Calculated properties

| Crystal | Space group | experiment | Method | Remark | Enthalpy of formation [eV per atom] |
|---|---|---|---|---|---|
| ZnCdHg₄S₂Se₄ | Cm, No. 8 | - | r2SCAN | - | -0.46 |
| Ca2SnTe3 | Immm | - | r²SCAN-L | doubtful: it includes the strain energy of another functional's geometry | -1.30 |
| YZr₂Zn₉ | R3̄m, No. 166 | - | PBEsol | - | -0.33 |
| RbKNaCuF₆ | F4̄3m, No. 216 | - | SevenNet-l3i5 (machine-learned potential) | - | -2.36 |
| Zr₂Ni₇ | C2/m, No. 12 | formation enthalpy = -365.4 kJ/mol (298 K, direct synthesis calorimetry) | SOGGA | doubtful: it includes the strain energy of another functional's geometry | -0.45 |
| Fe₃Co₂Ni | P4mm, No. 99 | - | r2SCAN | doubtful: it includes the strain energy of another functional's geometry | 0.03 |
| VRh₈ | I4/mmm, No. 139 | - | optB86b-vdW | doubtful: it includes the strain energy of another functional's geometry | -0.18 |
| ZrS2 | P21/m | ZrS2 (P-3m1): formation enthalpy = -138 kcal/mol (298 K) | r²SCAN+rVV10 | - | -1.87 |